Calculated properties

| compound | symmetry | system | experimental value | functional | remark | atomic volume [Å³ per atom] |
|---|---|---|---|---|---|---|
| GaGe₄In₃O₁₄ | R3̄m, rhombohedral | - | - | MACE-MPA-0 (machine-learned potential) | - | 10.7 |
| InMg₇ | Fm3̄m, cubic | - | - | SOGGA | - | 22.4 |
| K3La3S3TeSe2 | Cm | - | - | PBEsol | - | 30.7 |
| Pt5Cu | Cmmm | - | - | r2SCAN | - | 14.7 |
| In2AlP2As | I-4m2 | - | - | PET-OMAD-S+D3(BJ) (machine-learned potential) | - | 23.8 |
| La2Rh4NiPtB2 | I4/mmm | - | - | PBEsol | - | 15.0 |
| CsGaSbH | P3m1 | - | - | r2SCAN+D4 | - | 28.2 |
| Al₂GaP₃ | P3m1, trigonal | - | - | MS-B86bl | - | 20.8 |
| BrClISc | C2, monoclinic | - | - | r2SCAN+rVV10 | - | 32.6 |
| Mn₂RuTi₃ | P4/mmm, tetragonal | - | - | PBEsol | - | 13.2 |
| Tl2TaSI5 | I4mm | - | - | PBEsol | - | 35.5 |
| As₂In₇Sb₅ | R3m, rhombohedral | uniaxial strain ∥ [112̄0]: -0.75% | - | HSE06 | - | 33.0 |
| Hg₃Mg₂Se₃Te₃Zn | Cm, monoclinic | - | - | PET-MAD-S 1.6 (machine-learned potential) | - | 30.3 |
| ordered Ga₀.₄Al₀.₆As | I4̄m2, tetragonal | - | - | HSE06 | - | 22.9 |
| germanium diselenide | I4̄2d, tetragonal | biaxially strained by -3% in the (110) plane | - | rVV10 | doubtful: it relaxed to a cell whose proportions differ from the given one's by over 8% | 27.2 |
| MgSe₂Te₂Zn₃ | P3m1, trigonal | - | - | r2SCAN+D3(BJ) | - | 26.3 |
| Ge₂Pb₃Si₄Sn₃ | Cm, monoclinic | - | - | HSE06 | - | 28.6 |
| Cd₄HgSeTe₄ | R3m, rhombohedral | biaxially strained by +0.75% in the (0001) plane | - | SevenNet-l3i5 (machine-learned potential) | - | 35.5 |
| ordered Zr₁.₅Ti₁.₅Te₂ | Amm2, orthorhombic | uniaxial strain ∥ [100]: +1% | - | r2SCAN+D3(BJ) | - | 23.8 |
| In3BN3P | P3m1 | - | - | PBEsol | - | 14.6 |
| GaAlB3N5 | R3m | at 5 GPa | - | r2SCAN | - | 7.7 |
| AuCa₂P₂Pt | Amm2, orthorhombic | - | - | HSEsol | - | 19.9 |
| magnesium orthosilicate | Fd3̄m, cubic | biaxially strained by -3.6% in the (001) plane | unstrained Mg2SiO4 (Fd-3m): volume 9.36 Å³/atom (diffraction) | MACE-MPA-0+D3(BJ) (machine-learned potential) | - | 9.1 |
| F₇KY₂ | Cmmm, orthorhombic | - | - | PBEsol | - | 16.8 |